[PBE] Ni2CuSn in Amm2, under an applied pressure of 6 GPa: density of electronic states g(E) within roughly 0.2 eV on either side of the Fermi level = 0.603 states/eV per atom
[r2SCAN] hexagonal Ni2In in P63/mmc (remark: doubtful: the average over energy may be far from the value at the Fermi level itself, and can even change the other way): density of electronic states g(E) within roughly 0.2 eV on either side of the Fermi level = 0.584 states/eV per atom
[vdW-DF2] Ca2HfRuO6 in C2/m, in the Sr2HfRuO6 lattice: density of electronic states g(E) within roughly 0.2 eV on either side of the Fermi level = 0.397 states/eV per atom, spin polarisation of the electronic states near the Fermi level = -99.95 %, largest local magnetic moment (spin contribution) = 1.391 μB
[PBEsol] CoCuSi4 in R-3m, at 4 GPa: density of electronic states g(E) within roughly 0.2 eV on either side of the Fermi level = 0.266 states/eV per atom
[LDA] trigonal Se in P3221, at 4 GPa: computed Eg (direct) = 0.294 eV; vs measured: Se (P3221) at ambient pressure: smallest direct gap 1.95 eV (at an unstated temperature)
[r2SCAN] Ga3AlB2N6 in Cm: lattice parameter a = 11.11 Å, lattice constant b = 2.985 Å, cell length c = 7.000 Å, D_calc = 5.063 g cm⁻³, mean nearest-neighbor separation = 1.700 Å, β angle of the conventional unit cell = 105.1 degrees
[MACE-MPA-0 (machine-learned potential)] Sn2PbSi in R3m, +2% [0001] uniaxial strain: atomic volume = 33.0 Å3/atom
[PBE] MnFePtNi9 in P4mm, biaxially strained by -1% in the (110) plane: atomic volume = 11.4 Å3/atom
[PBEsol] Fe6GaSn in P-6m2, (0001)-layered antiferromagnetic order: magnetization M = 0.05 μB per atom
[HSE06@PBE] InGaSeTe in R3m, biaxially strained by +1.5% in the (0001) plane: computed band-gap energy = 0.28 eV
[GW (G₀W₀@PBE)] cinnabar-type mercury selenide, (0001) in-plane biaxial strain of +2.25%, no out-of-plane cell relaxation: computed band-gap energy = 1.33 eV; vs measured: unstrained HgSe (F-43m): band gap 0.0 eV (zero-gap material)
[PBEsol] Sr2PbNbO6 in Fm-3m: atomic volume = 14.9 Å3/atom